DFT results

PET-OMAD-S (machine-learned potential) predicts that Sn2CS [P63/mmc, no. 194] has a bulk modulus of 91 GPa.

DFT (PBEsol) gives Ni3O4 [Fd-3m, no. 227] a volume of 9 Å³ per atom.

SevenNet-l3i5 (machine-learned potential) predicts that CaPbZr2O6 [Pmm2] has a lowest optical phonon at the zone centre (negative if imaginary) of 46.43 cm⁻¹.

DFT (PBEsol) predicts that Cs3LiGe4 [Pnma, no. 62] has a theoretical band gap of 1.1 eV.

DFT-LDA predicts that Al3AsSb2 [P3m1, no. 156] has a formation energy of -0.3 eV per atom.

MACE-MPA-0 (machine-learned potential) gives CsScPBr [R3m, no. 160] a bulk modulus of 32 GPa.

optB86b-vdW predicts that a 2D sheet of HfZrS4 has an ionization potential of 6.6 eV.

DFT-LDA gives NiAsS3 [C2/m, no. 12] a density of states within about 0.2 eV of the Fermi level of 0.574 states/eV per atom.

DFT-LDA predicts that cubic calcium titanium trioxide [Pm-3m, no. 221] (remark: doubtful) has a hole mass (harmonic mean over directions) of 1.255 m_e.

DFT (PBE) predicts that Ru4Ir3 [P3m1, no. 156] (12 GPa) has a theoretical band gap of 0.0 eV.

DFT (PBE) gives Ga4AlAs5 [Cm, no. 8] a density of 4.761 g/cm³, a mean distance to the nearest neighbour of 2.486 Å, a lattice constant a of 13.48 Å, a lattice constant b of 4.067 Å, a lattice constant c of 9.953 Å and a β of the conventional cell of 119.5 °.

DFT (PBEsol) predicts that NaAg3O2 [R-3m, no. 166] (7.5 GPa) has a volume of 16 Å³ per atom. Experiment gives NaAg3O2 (Ibam) at ambient pressure a volume of 16.00 Å³/atom (diffraction).

PBE+U gives Eu2Mn2CoSi5 [Ibam] a net magnetic moment of 1.0 μB per atom.

DFT (PBEsol) predicts that InB5N6 [P3m1, no. 156] has a theoretical band gap of 0.0 eV.

PET-MAD-S 1.6 (machine-learned potential) gives a sheet of TaSe2 (-1% uniaxial strain in its plane, at right angles to a shortest lattice vector) a lowest optical phonon at the zone centre (negative if imaginary) of 126.8 cm⁻¹.

rev-vdW-DF2 gives rock-salt HgS [Fm-3m] (started as R3m) a density of 9.122 g/cm³, a mean distance to the nearest neighbour of 2.767 Å, a lattice constant a of 5.533 Å and a shortest distance from Hg to another atom of 2.767 Å. In the lab, HgS (phase not stated) shows a density of 7.73 g/cm³.